Calculated properties

LiSc4Ir2 (space group R-3m); GGA-PBEsol; volume: 18.6 Å³/atom
Mg-Zr-Ir-Co compound MgZrIrCo (space group P4₂/mmc); GGA-PBEsol; volume: 15.2 Å³/atom
Ge₂Si₁₁C (space group Imm2), biaxially strained by +0.8% in the (100) plane; GGA-PBEsol; volume: 18.9 Å³/atom
Mo-Pt compound Mo₇Pt (space group P4/mmm); SevenNet-0 (machine-learned potential); volume: 15.8 Å³/atom
theta-Al₂Cu (space group I4/mcm), biaxially strained by +1.2% in the (100) plane; HSE; volume: 15.0 Å³/atom; vs observed: unstrained Al2Cu (I4/mcm): volume = 14.96 Å³/atom (diffraction)
AgAuZnSiS₄ (space group I4̄); GGA-PBEsol; volume: 20.1 Å³/atom
Mg₃La₂O₆ (magnesium lanthanum oxide) (space group R3m); r²SCAN; volume: 15.3 Å³/atom
PTeSe₃ (space group P2₁/m), under an applied pressure of 6 GPa; MS2; volume: 20.7 Å³/atom
Ta-Co-Au-Zn compound Ta₃CoAu₂Zn₆ (space group Cmmm); r2SCAN+rVV10 (remark: not the ground state); volume: 15.0 Å³/atom
α-WC, biaxially strained by -0.75% in the (112̄0) plane; MS-PBEl; volume: 10.3 Å³/atom; vs observed: unstrained WC (P-6m2): volume = 10.32 Å³/atom (diffraction)
Ruddlesden-Popper Ba₂ZrO₄ (space group I4/mmm); MS1; volume: 17.0 Å³/atom; vs observed: volume = 17.16 Å³/atom (diffraction)
W-Ag compound WAg (space group Pm3̄m); r²SCAN; volume: 16.4 Å³/atom
Pb₃CdSe₄ (lead cadmium selenide) (space group I4/mmm), under an applied pressure of 4 GPa; GFN1-xTB (tight binding); volume: 24.6 Å³/atom
Sr₃Zn₄Si₂ (strontium zinc silicide) (space group C2/m), biaxially strained by +1.5% in the (001) plane; SevenNet-0 (machine-learned potential); volume: 25.4 Å³/atom
Mg-Ir-Ga compound MgIr₄Ga₃ (space group R3̄m), under an applied pressure of 8 GPa; SevenNet-0 (machine-learned potential); volume: 14.0 Å³/atom
Sc2Hf5ZrN8 (space group I4/mmm); MACE-MPA-0 (machine-learned potential); volume: 11.6 Å³/atom
Sr₂Rh₂GeSi (space group P4mm), biaxially strained by -2% in the (001) plane; vdW-DF3-opt1; volume: 23.2 Å³/atom
B2 VRu (space group Pm-3m), -1.2% uniaxial strain along [111]; GGA-PBEsol; volume: 13.1 Å³/atom; vs observed: unstrained VRu (Pm-3m): volume = 13.37 Å³/atom (diffraction)
Li₄Sr₄As₃P (space group Pm), under an applied pressure of 1 GPa; PET-OMat-S (machine-learned potential); volume: 22.5 Å³/atom
CsNaZnS₂ (cesium sodium zinc sulfide) (space group C2/c), uniaxial strain ∥ [100]: +1.5%; HSE; volume: 26.8 Å³/atom
ZrTiO₄ (zirconium titanium oxide) (space group R3̄m); rigid-ion Morse (force field); volume: 10.5 Å³/atom
CN (space group Pnnm); r²SCAN; volume: 6.1 Å³/atom
hcp Co (space group P6₃/mmc), uniaxial strain ∥ [11̄00]: -0.8%; MACE-MPA-0 (machine-learned potential); volume: 10.8 Å³/atom; vs observed: unstrained Co (P63/mmc): volume = 11.08 Å³/atom (diffraction)
Mg₄S₂I₃Br (space group Cm); HSE06+D3(BJ); volume: 24.5 Å³/atom
MgZnBi₄Se₈ (magnesium zinc bismuth selenide) (space group R3m); HSE; volume: 29.3 Å³/atom
Nb-Ir-Zn compound Nb₂Ir₃Zn (space group P4/mmm); MACE-MPA-0 (machine-learned potential); volume: 15.5 Å³/atom
CdCN2 (space group R-3m); DFT-LDA; volume: 12.6 Å³/atom; vs observed: volume = 13.10 Å³/atom (diffraction)
Na3CrO4 (space group I-42m); GGA-PBEsol; volume: 13.7 Å³/atom
Sc2SbSe (space group R-3m); GGA-PBEsol; volume: 22.0 Å³/atom
RbZn₄As₃ (rubidium zinc arsenide) (space group P4/mmm); HSE; volume: 22.9 Å³/atom; vs observed: volume = 22.52 Å³/atom (200 K, diffraction)
V-Mo compound VMo₃ (space group Fm3̄m), under an applied pressure of 5 GPa; SevenNet-0 (machine-learned potential); volume: 15.0 Å³/atom
Mn-Pd compound MnPd₂ (space group Cmcm); MACE-MPA-0 (machine-learned potential) (remark: not the ground state); volume: 15.4 Å³/atom